Calculated properties

Formula; Space group; System; Functional; Remark; Result; measured
B₃PAsSb; Cm; neutral P_{As}, supercell size: 36 atoms; HSE06; -; "computed widest gap near the Fermi level 1.274 eV; computed gap between filled and empty levels 1.274 eV"; -
ZnSnSb2; I-42d; -; HISS; -; "computed widest gap near the Fermi level 0.898 eV; computed gap between filled and empty levels 0.898 eV"; band gap 0.4 eV (chalcopyrite)
zirconium trisulphide; P2₁/m; Fe_{S} (site 1 of 3), dopant: Fe, 4.17%; HSE06; -; "computed widest gap near the Fermi level 1.215 eV; computed gap between filled and empty levels 1.215 eV; net spin moment of the cell 2 μB; largest spin moment on one atom 2.818 μB"; undoped ZrS3 (monoclinic, P21/m): optical gap 2.17 eV (single crystal, optical transmission)
ZnTiSiO₅; Cc; Al_{Si}, site fraction 1/4; HSE06; -; "computed widest gap near the Fermi level 2.344 eV; computed gap between filled and empty levels 2.326 eV; net spin moment of the cell 1 μB; largest spin moment on one atom 0.797 μB"; -
Li3SbO4; P2/c; S substituting for O (6-fold site), 12.5% S; DD-r²SCANH; -; "computed widest gap near the Fermi level 4.906 eV; computed gap between filled and empty levels 4.906 eV"; -
indium pyrosilicate; Fd-3m; Co_{Si}, site fraction 1/8; HISS; doubtful; computed widest gap near the Fermi level 3.610 eV; -
Al3B2As5; Cm; -; r²SCAN+rVV10; -; "computed widest gap near the Fermi level 0.981 eV; computed gap between filled and empty levels 0.981 eV"; -
3R-gallium monoselenide; -; -; rVV10; -; "computed widest gap near the Fermi level 0.301 eV; computed gap between filled and empty levels 0.301 eV"; band gap 2.0 eV
Ba3SiO5; I4/mcm; Ge substituting for O (next to 6 Ba), 1 in 20; HSE06; doubtful: the run may have ended in a false, metastable or unconverged electronic or spin state; "computed widest gap near the Fermi level 1.542 eV; computed gap between filled and empty levels 0.000 eV"; -
Li₄SeO₅; C2/c; S_{Se}, site fraction 1/4; GW (G0W0@r²SCAN); -; "computed widest gap near the Fermi level 6.003 eV; computed gap between filled and empty levels 6.003 eV"; -
rubidium iodate; Pmn2₁; -; DD-r²SCANH; -; "computed widest gap near the Fermi level 5.567 eV; computed gap between filled and empty levels 5.567 eV"; RbIO3 (R3m): band gap 4.0 eV (powder)
corundum-type diindium trioxide; R-3c; Lu_{In}, site fraction 1/12; HSE06; -; "computed widest gap near the Fermi level 2.916 eV; computed gap between filled and empty levels 2.916 eV"; undoped In2O3 (corundum (α), R-3c): optical gap 3.7 eV
Sn3PO4F3; P1; H substituting for O (1-fold site), 1 in 12; HSE06; -; "computed widest gap near the Fermi level 2.744 eV; computed gap between filled and empty levels 1.030 eV; net spin moment of the cell 1 μB; largest spin moment on one atom 0.054 μB"; Sn3PO4F3 (R3): optical gap 4.31 eV (at room temperature, by diffuse reflectance, on a powder)
wurtzite zinc monoselenide; P6₃mc; -; DD-PBE0; -; "computed widest gap near the Fermi level 2.429 eV; computed gap between filled and empty levels 2.429 eV"; band gap 2.8 eV (wurtzite)
GaAl₅P₅As; Pm; Te_{P} (site 1 of 5), site fraction 1/10; HSE06; -; "computed widest gap near the Fermi level 1.618 eV; computed gap between filled and empty levels 0.000 eV"; -
dimagnesium silicate; P-3m1; Ag_{Si}, site fraction 1/4; HSE06; -; "computed widest gap near the Fermi level 3.069 eV; computed gap between filled and empty levels 2.478 eV; net spin moment of the cell 1 μB; largest spin moment on one atom 0.674 μB"; undoped Mg2SiO4 (forsterite, Pnma): band gap 8.8 eV (298 K, approximate value)